MgO [Fm-3m] / MS2 (remark: without LO-TO splitting) / highest Γ-point phonon frequency: 399 cm-1 [observed: highest zone-centre phonon = 401 cm⁻¹ (rocksalt, powder, IR absorption)]
zircon-type ScPO₄ / optB88-vdW (remark: without LO-TO splitting) / highest Γ-point phonon frequency: 1040 cm-1
HgCdSBr [Cmmm] / vdW-DF-cx / formation energy per atom: -0.26 eV/atom
BaSrTi₂O₆ [Fm3̄m, no. 225] / HSE06+D3 / calculated Eg^dir: 3.37 eV [observed: BaSrTi2O6 (alloy, Pm-3m): smallest direct gap = 3.96 eV (film, optical transmittance)]
HfPtSn [F4̄3m, no. 216] / LDA / volume per atom: 20.5 Å^3/atom [observed: volume = 20.94 Å³/atom (diffraction)]
TmAu₃ [Pmmn, no. 59] / vdW-DF3-opt2 / volume per atom: 19.1 Å^3/atom [observed: volume = 18.83 Å³/atom (diffraction)]
K₂CuGa₃Se₆ [C2/c, no. 15] / rev-vdW-DF2 / length of lattice vector a: 11.081 angstrom / unit-cell parameter b: 11.100 angstrom / unit-cell parameter c: 20.819 angstrom / β: 97.72 °
Na₇Co₂O₆ [C2/c, no. 15] / MS2 / volume per atom: 14.0 Å^3/atom [observed: volume = 14.47 Å³/atom (diffraction)]
orthorhombic Ca₂Ge, on the r2SCAN structure / G0W0@r2SCAN / calculated bandgap: 1.05 eV
CuAs2O4 [P42/mbc] / r2SCAN0 / magnetic moment: 0.14 μ_B/atom [observed: saturation moment per atom = 0.15 μB (tetragonal trippkeite (schafarzikite type), 1.85 K, SQUID magnetization)]
AlB2-type CrB2 [P6/mmm] / r2SCAN+D4 (remark: in its own antiferromagnetic order) / magnetic moment: 0.00 μ_B/atom
Cs2HgSe2 [Pbam], on the r2SCAN+rVV10 structure / G0W0@r2SCAN / calculated Eg^dir: 3.80 eV [observed: optical gap = 3.0 eV (at an unstated temperature, by diffuse reflectance, on a powder)]
rock-salt BaS [Fm-3m] / RPBE / calculated bandgap: 2.43 eV [observed: band gap = 3.78 eV]
skutterudite CoAs₃ / r²SCAN / C33: 270 GPa / C44: 89.2 GPa / C66: 89.2 GPa
Zn₂MoO₄(SeO₃) [P2₁, no. 4] / B3LYP (remark: it relaxed far from the starting structure) / calculated bandgap: 5.66 eV
KIn(TeO₃)₂ [Pnma, no. 62] / r²SCAN / formation energy per atom: -1.51 eV/atom
chiolite Na₅Al₃F₁₄ / r²SCAN / formation energy per atom: -3.51 eV/atom [observed: formation enthalpy = -7581.4 kJ/mol (chiolite, single crystal, 298.15 K, solid-electrolyte emf)]
AlB2-type MnB₂ / optB88-vdW / Mn spin moment: 2.26 Bohr magnetons [observed: ordered moment = 2.6 μB (for Mn, 77 K)]
Ag [Fm-3m] / B3LYP / volume per atom: 18.9 Å^3/atom [observed: volume = 17.06 Å³/atom (diffraction)]
KTP-type KTiO(AsO₄) / PBE / electronic contribution to the dielectric constant: 3.72
NaBa₂Cu₃S₅ [C2/m, no. 12], on the r2SCAN structure / PBE0 / calculated Eg^dir: 2.78 eV
K₂EuGeSe₅ [P2₁/c, no. 14] / r2SCAN+D3 / volume per atom: 28.4 Å^3/atom [observed: volume = 29.22 Å³/atom (167 K, diffraction)]
rock-salt NaI / revPBE+D3 / maximum Gamma-point phonon wavenumber with the LO-TO correction: 185 cm-1 / zone-center LO phonon frequency: 185 cm-1 [observed: zone-centre LO phonon = 21.8 meV, or 176 cm⁻¹ (300 K)]
CuCd(SeO₃)₂ [P2₁/c, no. 14], on the r2SCAN structure / B3LYP / calculated bandgap: 3.96 eV
FeI2 [P-3m1] / MS2 / magnetic moment: 0.00 μ_B/atom
NaCl-type LaN / r²SCAN / calculated bandgap: 0.20 eV
rhombohedral perovskite CsGeCl₃ / vdW-DF3-opt2 / volume per atom: 30.5 Å^3/atom
MAX-phase Ti₂GaN / RPBE / polycrystalline shear modulus G: 105 GPa / isotropic Young's modulus: 254 GPa / effective isotropic Poisson ratio: 0.214 / C11: 284 GPa / C12: 70.8 GPa / C13: 89.9 GPa
BaGa₂Ge₂O₈ [P2₁/c, no. 14] / HSEsol / electronic contribution to the dielectric constant: 2.77
Ba5(BO3)3F [Pnma] / HSEsol / formation energy per atom: -3.07 eV/atom
Ca2CuO3 [Immm] / LDA, Reuss's bound, as under hydrostatic pressure / bulk elastic modulus: 131 GPa
defect pyrochlore AgSbO₃ / vdW-DF-cx / formation energy per atom: -1.01 eV/atom